Calculated properties

| crystal | space group | system | measured | method | remark | static dielectric constant |
|---|---|---|---|---|---|---|
| Th2N2BrCl | P4mm | - | - | PBEsol | - | 22 |
| LiCdInSe3 | Cm, #8 | +2.4% biaxial strain in the (001) plane, other dimensions held | - | PBEsol | doubtful | 10 |
| Cu2HfBr6 | R-3, #148 | - | - | r²SCAN | - | 8 |
| CsPbBr3 | Cmcm | +1.2% biaxial strain in the (010) plane | unstrained CsPbBr3 (Pnma): static permittivity = 20.5 (MHz dielectric measurement) | PBEsol | - | 18 |
| cesium bisulfide | P21/m, #11 | on the lattice of CsHSe | - | r2SCAN+D3(BJ)-ATM | - | 7 |
| beta-SrGeP2O8 | - | +1% uniaxial strain along [010] | - | r²SCAN | - | 11 |
| Y2Se2S | P-1, #2 | - | - | PBEsol | - | 17 |
| ordered Cd0.25Mg0.75Se0.25Te0.75 | R3m, #160 | at 2 GPa | - | r2SCAN+D3(BJ) | - | 8 |
| BaCaCdS3 | Cmcm, #63 | - | - | PBEsol | - | 14 |
| ordered Ba3In2As0.5P3.5 | P1, #1 | - | - | PBEsol | doubtful | 21 |
| KCaI2Br | P1 | +2% biaxial strain in the (001) plane | - | r²SCAN | - | 6 |
| germanium(IV) oxide | P21/c, #14 | on the lattice of TiO2 | unstrained GeO2 (P42/mnm): static permittivity = 14.5 (single crystal, in the basal plane, infrared reflectance) | r²SCAN | - | 30 |
| LiCuGa2Se2S2 | C2 | - | - | PBEsol | doubtful | 10 |
| RbK2NaBr4 | P2/m | +3% biaxial strain in the (001) plane, other dimensions held | - | r2SCAN+D3(BJ)-ATM | - | 8 |
| CsInSe2 | C2/c | - | - | r²SCAN | - | 9 |
| AgZnVSO3 | P1, #1 | - | - | r²SCAN | - | 9 |
| Na2YBiTe4 | P2/m, #10 | +2% biaxial strain in the (100) plane, other dimensions held | - | PBEsol | - | 26 |
| Rb2HOBr | P21/m, #11 | +1% uniaxial strain along [001] | - | PBEsol | - | 7 |
| beta-NaFeO2-type zinc germanium dinitride | - | +0.75% biaxial strain in the (001) plane | - | r²SCAN | - | 10 |
| MgCdZn4Se2Te4 | C222, #21 | - | - | r²SCAN | - | 10 |
| Li2CdBr4 | P-42m, #111 | - | - | PBEsol | - | 6 |
| brookite titanium(IV) oxide | Pbca, #61 | - | static permittivity = 80 (brookite, natural mineral sample) | PBEsol | - | 64 |
| zinc-blende GaN | F-43m | +1.2% biaxial strain in the (110) plane | unstrained GaN (zincblende, F-43m): static permittivity = 9.3 | PBEsol | - | 11 |
| MgS2 | R-3m, #166 | - | - | r²SCAN | - | 8 |